Simulation summary

r2SCAN run on ZnO (Cmcm) finished: total magnetic moment per atom = 0.0 μ_B/atom; vs experiment: ZnO (P63mc): saturation moment per atom 0.0045 μB (298 K, defect-induced magnetism, 480 nm thick film, maximum versus thickness; bulk is diamagnetic, SQUID magnetometry)
r2SCAN+rVV10 run on Au2MgS2 (#2) finished: average volume per atom = 22 Å³/atom
a test of r2SCAN+U's magnetic order (no splitting calculated) run on VRbO2 (#46) (remark: not an altermagnet) finished: average altermagnetic splitting ⟨ΔE⟩ from HSE06 = 0.000 eV
r2SCAN+U run on manganese metatitanate (MnTiO3) (#161) finished: maximum local magnetic moment = 4.17 μ_B, volume magnetization μ0M = 0.00 T, energy change from FM to the most stable non-FM ordering = -21 meV per magnetic atom; vs experiment: ordered moment 3.9 μB (for Mn, 2 K, neutron diffraction)
r2SCAN+U run on Mn2CoZn2LiO8 (#96), element: Li finished: theoretical electronic band gap of the fully Li-deintercalated structure = 1.16 eV
r2SCAN+rVV10 run on Pb3Cu3P4O16 (#15) finished: incompressibility = 73 GPa
r2SCAN run on TiRe (Pm-3m), (310) surface finished: work function = 3.8 eV
r2SCAN+rVV10 run on AlCu4P2 (#38) finished: D_calc = 5.51 g/cc, formation energy with respect to competing phases = 22 meV per atom
r2SCAN run on OsCs3O4 (#139) finished: D_calc = 5.85 g/cc, formation energy with respect to competing phases = -12 meV per atom, cohesive energy Ec = 4.17 eV atom⁻¹
r2SCAN run on Li3O (#129) finished: formation energy per atom = -1.5 eV atom⁻¹
r2SCAN run on MnWB (#62) finished: shear modulus = 203.6 GPa, E = 501 GPa
r2SCAN run on Sn2ZnMn2Mg (#99) finished: maximum local magnetic moment = 3.89 μ_B, volume magnetization μ0M = 0.73 T, abs(P(EF)) = 44 %, energy change from FM to the most stable non-FM ordering = 5 meV per magnetic atom